First-principles data

AgGaTe2 (space group P-4m2)
functional: vdW-DF-cx
V/N: 30.7 A^3/atom
observed: AgGaTe2 (I-42d): volume = 29.51 Å³/atom (diffraction)

Ba2CoZnO2S2 (space group P3m1)
functional: MACE-MPA-0 (machine-learned potential)
V/N: 22.0 A^3/atom

rhombohedral PtHgF6 (space group R-3, #148)
functional: DFT-PBEsol
V/N: 14.2 A^3/atom

TaIrCoZn (space group F-43m, no. 216)
functional: DFT-PBEsol
V/N: 13.8 A^3/atom

CdZn<sub>4</sub>S<sub>2</sub>Se<sub>3</sub> (space group R3m, no. 160), -2.4% isotropic strain within the (0001) plane
functional: DFT-PBEsol
V/N: 21.5 A^3/atom

TiZr<sub>2</sub>Ru<sub>4</sub>Ge<sub>2</sub>Si<sub>2</sub> (space group Immm, no. 71)
functional: HISS
V/N: 15.4 A^3/atom

Ni<sub>4</sub>AuIn (space group C2/m, no. 12), under 7.5 GPa
functional: BEEF-vdW
V/N: 13.2 A^3/atom

EuCd (space group Pnma, no. 62)
functional: DFT-PBEsol
V/N: 29.7 A^3/atom

PdSnS (space group Pca21)
functional: BEEF-vdW
V/N: 20.6 A^3/atom

Zn2SnGeN4 (space group Pmn21), +2.25% biaxial strain in the (010) plane
functional: PET-MAD-S 1.6 (machine-learned potential)
V/N: 12.7 A^3/atom

Pt<sub>2</sub>Ge<sub>3</sub>Se<sub>5</sub> (space group R-3m, no. 166)
functional: DFT-r2SCAN
V/N: 19.9 A^3/atom

Fe<sub>5</sub>In<sub>2</sub>Si (space group Fmmm, no. 69)
functional: PET-OMat-S (machine-learned potential)
remark: not the ground state
V/N: 13.8 A^3/atom

cadmium tin nitride (space group I-42d, no. 122)
functional: DFT-r2SCAN
V/N: 15.7 A^3/atom

modified spinel zinc silicate
functional: rigid-ion Morse (force field)
V/N: 9.6 A^3/atom
observed: volume = 9.90 Å³/atom (diffraction)

A15 Mo3Al (space group Pm-3n), -1% uniaxial strain along [111]
functional: MACE-MPA-0 (machine-learned potential)
V/N: 15.3 A^3/atom

RhPd (space group I41/amd), +1% uniaxial strain along [001]
functional: PET-OMat-S (machine-learned potential)
V/N: 14.7 A^3/atom

4H-silver (space group P6<sub>3</sub>/mmc, no. 194)
functional: SCAN
V/N: 17.0 A^3/atom
observed: volume = 18.04 Å³/atom (diffraction)

Ca2Pd2GaSn3 (space group Cm), at 0.5 GPa
functional: DFT-HSE06
V/N: 21.9 A^3/atom

GeClF<sub>3</sub> (space group Cmc2<sub>1</sub>, no. 36), under 3 GPa
functional: HSE06+D3
V/N: 16.2 A^3/atom

lithium hexafluorohafnate (space group P-31m, no. 162), under 6 GPa
functional: DFT-r2SCAN
V/N: 10.1 A^3/atom
observed: Li2HfF6 (P-31m) at ambient pressure: volume = 11.06 Å³/atom (293 K, diffraction)

LaPd6Sb (space group P4/mmm)
functional: MACE-MPA-0 (machine-learned potential)
V/N: 17.8 A^3/atom

V<sub>8</sub>Ru<sub>3</sub>Pd (space group P4/mmm, no. 123)
functional: DFT-r2SCAN
remark: doubtful
V/N: 13.5 A^3/atom

W<sub>5</sub>Mo<sub>3</sub> (space group P4/mmm, no. 123)
functional: HSEsol
V/N: 15.4 A^3/atom

Fe<sub>6</sub>Al<sub>2</sub>O (space group Fm-3m, no. 225)
functional: DFT-PBEsol
V/N: 10.6 A^3/atom